Calculated properties

At the PET-OMAD-S (machine-learned potential) level, AsIn7Sb6 [No. 119] shows an elastic constant C44 of 27.98 GPa, a Poisson's ratio (Hill average) of 0.299, a Vickers hardness (empirical estimate) of 3.114 GPa, a longitudinal speed of sound in a polycrystal of 3.565 km/s, a transverse speed of sound in a polycrystal of 1.907 km/s and an elastic Debye temperature of 196.4 K. At the HSE12s level, Fe13Ge3 [No. 221] (under uniaxial strain of -3% in the [111] direction) shows a magnetic moment of 2.30 μB/atom. At the PBEsol+U level, BiTiZr [No. 129] (keeping the ScZrBi lattice) shows a density of states within about 0.2 eV of the Fermi level of 1.476 states/eV per atom. According to HSE06, FeNb3Ru2Ti6 [No. 65] (under uniaxial strain of -1.5% in the [100] direction) has a volume of 15.6 Å³/atom. According to MS-B86bl, F6MoNb [No. 123] has a calculated band gap of 0.00 eV. According to PET-MAD-S 1.6+D3(BJ) (machine-learned potential), Cl6GaSb [No. 5] (remark: without LO-TO splitting) has a highest zone-center phonon of 276 cm-1. At the LDA+U level, monoclinic FeNbO4 [P2/c] (+2% biaxial strain in the (001) plane, other dimensions held) shows a magnetic moment of 0.83 μB/atom. At the PET-MAD-S 1.6 (machine-learned potential) level, BaLuTe2H [P4/mmm] shows a lowest optical phonon at the zone centre (negative if imaginary) of 47.60 cm⁻¹. According to SevenNet-l3i5 (machine-learned potential), Ca2Pt [No. 225] has a shear modulus (Hill average) of 14.47 GPa, a Young's modulus (Hill average) of 38.96 GPa, an elastic constant C11 of 60.90 GPa, an elastic constant C12 of 28.64 GPa, an elastic constant C13 of 37.37 GPa and an elastic constant C33 of 52.71 GPa. According to r2SCAN, TiMo2Co [Imm2] (spins up-down-up-down) has a calculated band gap of 0.00 eV. According to HSE06+BSE, B4CCl6O [No. 160] (4 GPa) has a binding energy of the lowest direct exciton of 1.701 eV and a refractive index at 589 nm with excitons of 2.007. In the lab, PdTe (P63/mmc) shows a volume of 21.17 Å³/atom (diffraction). At the WC level, PdTe [No. 225] shows a volume of 20.9 Å³/atom. According to PBEsol, CrF6Nb [No. 123] (FM ordering) has a density of states within about 0.2 eV of the Fermi level of 0.386 states/eV per atom, a spin polarisation near the Fermi level of -18.11 % and a largest spin moment on one atom of 2.639 μB. At the MACE-MPA-0 (machine-learned potential) level, Heusler Co2GaMn [No. 225] (-2.4% strain along [110], no Poisson relaxation) shows an energy relative to the unstrained cell of 7.452 meV/atom and a uniaxial stress, positive in tension of -8.621 GPa. According to r2SCAN, Ag7Cu2 [No. 162] (3 GPa) has a volume of 15.7 Å³/atom. According to LDA, NNbTa [No. 129] has a density of states within about 0.2 eV of the Fermi level of 0.581 states/eV per atom. According to LDA, ordered Mg2Sn0.5Si0.5O4 [No. 156] (under uniaxial strain of +1% in the [1-100] direction) has a calculated band gap of 2.98 eV. When unstrained BMn (Cmcm) is measured, the saturation moment per atom is 0.77 μB (10 K, vibrating-sample magnetometry). At the PBEsol level, CrB-type BMn (biaxially strained by +0.8% in the (010) plane) shows a magnetic moment of 0.83 μB/atom. At the HSE06 level, Li2MnSe4Si [No. 121] shows a largest spin moment on one atom of 4.510 μB. At the LDA level, Mg2Ru3O8 [C2/m] (remark: doubtful: it includes the strain energy of another functional's geometry) shows a formation energy of -1.81 eV/atom. At the PBEsol+DMFT level, As2La2MnS2Zn [No. 115] ((100)-plane biaxial strain: +1%, cell clamped out of plane) shows a calculated band gap of 0.00 eV. At the r2SCAN level, cubic Laves phase CaPt2 (remark: without LO-TO splitting) shows a highest zone-center phonon of 221 cm-1. According to vdW-DF-cx, SiTi2 [No. 140] has a density of states within about 0.2 eV of the Fermi level of 0.510 states/eV per atom. At the r2SCAN level, W2CrTe4Se2 [P3m1] (spins ferromagnetic) (remark: doubtful: it includes the strain energy of another functional's geometry) shows a formation energy of -0.20 eV/atom.